With DFT-PBE, we obtain for AlN (space group Fm-3m) a G_VRH of 215.2 GPa, a VRH-averaged elastic modulus E of 502.4 GPa, an elastic constant C11 of 422.5 GPa, an elastic constant C12 of 166.6 GPa and an elastic constant C44 of 304.7 GPa. Experiment gives AlN (P63mc) a shear modulus of 137 GPa (ceramic, 298 K, hot-pressed). Experiment gives AlN (phase not stated) a Young's modulus of 310 GPa (ceramic, liquid-phase sintered). Calculations on δ-SnAu (+1% uniaxial strain along [1-100]) with DFT-PBEsol yield a calculated band gap Eg of 0.00 eV. In experiments on unstrained SnAu (B8_1, P63/mmc), the band gap is 0 eV (a metal, no gap). With DFT-PBE, we obtain for tetragonal diplatinum silicide (+2.4% uniaxial strain along [100]) a N(E) within ~0.2 eV of EF of 0.266 states/eV per atom and a mean carrier speed at the Fermi energy of 9.887 10⁵ m/s. Calculations on Pt7Ga (space group Fm-3m) with MACE-MPA-0 (machine-learned potential) yield a longitudinal acoustic velocity (polycrystalline average) of 4.060 km/s, a polycrystalline transverse sound velocity of 1.776 km/s and a Debye temperature from elastic constants of 239.6 K. With DFT-PBE, we obtain for Ni2WHf (space group Pmmm) an E_f of -0.07 eV per atom. Calculations on Al2InSb3 (space group P3m1) (+1% uniaxial strain along [0001], other dimensions held) with HSE06@PBE yield a calculated Eg (direct) of 1.267 eV. Calculations on antifluorite potassium selenide with PBE+D3 yield a direction-averaged optical dielectric constant of 3.304, a mean long-wavelength refractive index of 1.818 and a birefringence n∥ − n⊥ relative to the optic axis of 0.000. With DFT-PBEsol, we obtain for Ti3ZrO8 (space group Cm) (at 10 GPa) (remark: doubtful) an orientationally averaged effective hole mass (harmonic average) of 3.323 m0. Calculations on Sn3MgO4 (space group Pmm2) (at 4.5 GPa) with revTPSS (remark: doubtful: the gap is so narrow that the bands may be crossed or inverted) yield a calculated band gap Eg of 0.06 eV. With MACE-MPA-0+D3(BJ) (machine-learned potential), we obtain for Pb3HfTi2O9 (space group Cmmm) a volume of 13.0 Å^3/atom. With DFT-PBEsol, we obtain for Ge2COS (space group Cc) an orientationally averaged effective hole mass (harmonic average) of 1.602 m0. With DFT-r2SCAN, we obtain for PbRbI2Br (space group P4/mmm) (at 1.5 GPa) (remark: doubtful) an enthalpy difference with respect to the Pmmm structure of 15.64 meV/atom. Calculations on cubic barium titanium oxide (+1.5% shear strain between [110] and [001]) with PET-OMAD-S (machine-learned potential) (remark: without LO-TO splitting) yield a highest Γ-point phonon frequency of 460 cm⁻¹. In experiments on unstrained BaTiO3 (P4mm), the highest zone-centre phonon is 515 cm⁻¹ (single crystal, Raman). Calculations on K2MgNiF6 (space group Fm-3m) (at 5 GPa) with DFT-PBE (remark: doubtful) yield a maximum atom-resolved spin moment of 1.699 μB. Calculations on HgCd2F6 (space group Immm) (-1% biaxial strain in the (100) plane) with DFT (LDA) yield an energy difference ΔE with respect to the unstrained lattice of 1.145 meV/atom and an average in-plane stress (tensile positive) of -1.381 GPa. Calculations on NiRu5 (space group P-6m2) (on the lattice of Ru5Rh) with DFT-PBEsol yield an average nearest-neighbor distance ⟨dNN⟩ of 2.625 angstrom and an average distance from the Ni site to its 12 nearest neighbors of 2.651 angstrom. With PBEsol+D3, we obtain for Cd2SSe (space group P-4m2) a volume of 26.0 Å^3/atom. With LDA (VWN), we obtain for cobalt aluminide (CoAl) (space group R-3m) (+1% biaxial strain in the (0001) plane) a N(E) within ~0.2 eV of EF of 0.961 states/eV per atom, a mean carrier speed at the Fermi energy of 3.373 10⁵ m/s, a spin polarisation near the Fermi level of -11.58 % and a maximum atom-resolved spin moment of 0.490 μB. Calculations on GeC7 (space group P-43m) (-0.5% biaxial strain in the (001) plane) with HSEsol yield a calculated band gap Eg of 3.27 eV. With LAK, we obtain for a 2D sheet of indium monoselenide (InSe) an electron affinity χ of 4.35 eV. With DFT-HSE06, we obtain for Al2In4P3Sb3 (space group Cm) a calculated Eg (direct) of 0.820 eV. With RPBE+D3, we obtain for B1 rubidium fluoride (-2% biaxial strain in the (110) plane) an electron band mass of 0.50 m0. Calculations on NiCoFe (space group I4mm) with DFT-PBEsol yield a lattice constant a of 2.451 angstrom, a c-axis length of 10.63 angstrom, a volumetric mass density of 9.020 g/cm3 and an average nearest-neighbor distance ⟨dNN⟩ of 2.450 angstrom. With DFT-PBEsol, we obtain for Bi3Au (space group Pm-3m) a volume of 26.8 Å^3/atom.